{"formula": "SrEuAl8", "sg": "No. 65", "case": "biaxial ε∥ = -3%, (001) plane", "xc": "DFT (PBE)", "unit-cell parameter a [Å]": 6.038, "b lattice parameter [Å]": 10.90, "cell parameter along the c axis [Å]": 6.390, "mass per unit volume [g/cm3]": 3.598, "mean nearest-neighbour distance [Å]": 2.717, "min. Eu–1NN distance [Å]": 3.270}
{"formula": "PtGe", "sg": "P213", "case": "on the lattice of CoGe", "measured": "unstrained PtGe (phase not stated): band gap 0 eV (a metal, no gap)", "xc": "DFT-LDA", "calculated band gap [eV]": 0.00}
{"formula": "CuO", "case": "two-dimensional (2D) nanosheet", "xc": "hybrid DFT (HSE06)", "remark": "doubtful: this k-mesh is coarse for a metal", "workfunction [eV]": 4.79}
{"formula": "WAl", "sg": "No. 187", "xc": "EAM (force field)", "remark": "doubtful: it relaxed to a cell whose proportions differ from the given one's by over 8%; without LO-TO splitting", "highest phonon wavenumber at q = 0 (without LO–TO splitting) [cm-1]": 263}
{"formula": "AlCu", "sg": "No. 123", "xc": "PBE+D3", "remark": "without LO-TO splitting", "highest phonon wavenumber at q = 0 (without LO–TO splitting) [cm-1]": 277}
{"formula": "β-AlGaO3", "sg": "C2/m", "xc": "MACE-MPA-0+D3(BJ) (machine-learned potential)", "ΔEf [eV atom⁻¹]": -2.67}
{"formula": "SrAg2Ge2", "sg": "I4/mmm", "measured": "volume 21.49 Å³/atom (diffraction)", "xc": "DFT (r2SCAN)", "volume [Å^3/atom]": 21.5}
{"formula": "In2GaAlSb4", "sg": "No. 115", "xc": "PET-OMat-S+D3(BJ) (machine-learned potential)", "bulk elastic modulus [GPa]": 45}
{"formula": "Ga4NPSb2", "sg": "No. 160", "case": "at a pressure of 1 GPa", "xc": "optB88-vdW", "DOS near EF (about ±0.2 eV) [states/eV per atom]": 0.153}
{"formula": "hcp Fe", "sg": "No. 194", "case": "under uniaxial strain of +3% in the [11-20] direction, other dimensions fixed", "xc": "PET-OMAD-S (machine-learned potential)", "remark": "without LO-TO splitting", "highest phonon wavenumber at q = 0 (without LO–TO splitting) [cm-1]": 291}
{"formula": "Li4AgCuAs2", "sg": "No. 160", "xc": "PET-OMat-S (machine-learned potential)", "elastic stiffness coefficient c44 [GPa]": 22.08}
{"formula": "CuZn5O6", "sg": "No. 156", "xc": "DFT (PBEsol)", "maximum spin magnetic moment on a single atom [Bohr magnetons]": 0.237}
{"formula": "LaNbO4", "sg": "I41/a", "case": "+1.5% biaxial strain in the (001) plane", "xc": "DFT (r2SCAN)", "energy relative to the unstrained structure [meV/atom]": 4.808, "average in-plane normal stress (+ tensile, − compressive) [GPa]": 3.531}
{"formula": "HfSnSi2O8", "sg": "No. 119", "case": "-1.5% strain applied along the [001] axis", "xc": "DFT (PBEsol)", "unit-cell parameter a [Å]": 6.595, "cell parameter along the c axis [Å]": 5.934, "mass per unit volume [g/cm3]": 6.194, "mean nearest-neighbour distance [Å]": 1.718, "min. Sn–1NN distance [Å]": 2.116, "distance from tin to the furthest atom in its first coordination sphere [Å]": 2.243}
{"formula": "HfWC2", "sg": "P4/mmm", "xc": "PW91", "DOS near EF (about ±0.2 eV) [states/eV per atom]": 0.363, "⟨vF⟩ [10⁵ m/s]": 7.531}
{"formula": "InGa2Al3N6", "sg": "No. 156", "case": "biaxial ε∥ = -0.8%, (10-10) plane", "xc": "DFT (r2SCAN)", "energy relative to the unstrained structure [meV/atom]": 1.810, "average in-plane normal stress (+ tensile, − compressive) [GPa]": -3.178}
{"formula": "δ-LiV2O5", "sg": "Cmcm", "xc": "DFT (r2SCAN)", "DOS near EF (about ±0.4 eV) [states/eV per atom]": 0.243}
{"formula": "Heusler Ru2TiSn", "sg": "Fm-3m", "xc": "DFT (PBEsol)", "bulk elastic modulus [GPa]": 229}
{"formula": "PtNi3SiGe3", "sg": "No. 6", "case": "biaxial ε∥ = -1.2%, (001) plane", "xc": "DFT (PBEsol)", "distance from platinum to the furthest atom in its first coordination sphere [Å]": 2.810, "ε⊥ (normal to the (001) plane) [%]": 1.447}
{"formula": "NbWC", "sg": "No. 156", "xc": "SevenNet-l3i5 (machine-learned potential)", "ΔEf [eV atom⁻¹]": -0.25}
{"formula": "3R-WS2", "case": "+1% strain applied along the [0001] axis", "measured": "WS2 (single layer, P63/mmc): hole mass 0.4 m_e (monolayer, film, 110 K, ARPES)", "xc": "PBE+D3(BJ)", "directionally averaged hole effective mass (harmonic mean) [m_0]": 0.653, "energy relative to the unstrained structure [meV/atom]": 0.216, "applied uniaxial stress (σ > 0 for tension) [GPa]": 0.539}
{"formula": "Sn2GeS3", "sg": "No. 164", "xc": "DFT (PBE)", "min. optical phonon freq. at Γ (imag. as negative) [cm-1]": -82.62}
{"formula": "Zr3CN2", "sg": "No. 164", "xc": "SCAN", "ΔEf [eV atom⁻¹]": -1.72}
{"formula": "CdMgSe2", "sg": "No. 156", "xc": "DFT (PBEsol)", "ΔEf [eV atom⁻¹]": -0.89}